First-principles data

CuCdGaS3 in Cc by r2SCAN+rVV10 → cell volume per atom 20 Å³ per atom
W₃B₂ in Cmmm by r2SCAN → cell volume per atom 11 Å³ per atom
LaAu₂Si₂ in I4/mmm by r2SCAN → cell volume per atom 20 Å³ per atom [observed: volume = 19.15 Å³/atom (diffraction)]
kingstonite (Rh₃S₄) by r2SCAN → cell volume per atom 16 Å³ per atom
LaGe (lanthanum monogermanide) in Cmcm by r2SCAN → cell volume per atom 27 Å³ per atom [observed: volume = 26.46 Å³/atom (diffraction)]
ScMg₃Zn₄ in P4/mmm by r2SCAN → cell volume per atom 18 Å³ per atom
CsVWO6 in Ima2 by r2SCAN → cell volume per atom 15 Å³ per atom
ScNi₃Si₂ in C2/m by r2SCAN → cell volume per atom 13 Å³ per atom
LiIrO3 in R3c by r2SCAN → cell volume per atom 10 Å³ per atom
Dy2MgTiO6 in P21/c by r2SCAN → cell volume per atom 11 Å³ per atom
ordered CaZr₀.₅Ti₀.₅GeO₅ in P1̄ by HSE06 → cell volume per atom 13 Å³ per atom
Lu₁₁Y₁₂TaO₂₆(O₂)₁₁ in P1 by r2SCAN → cell volume per atom 12 Å³ per atom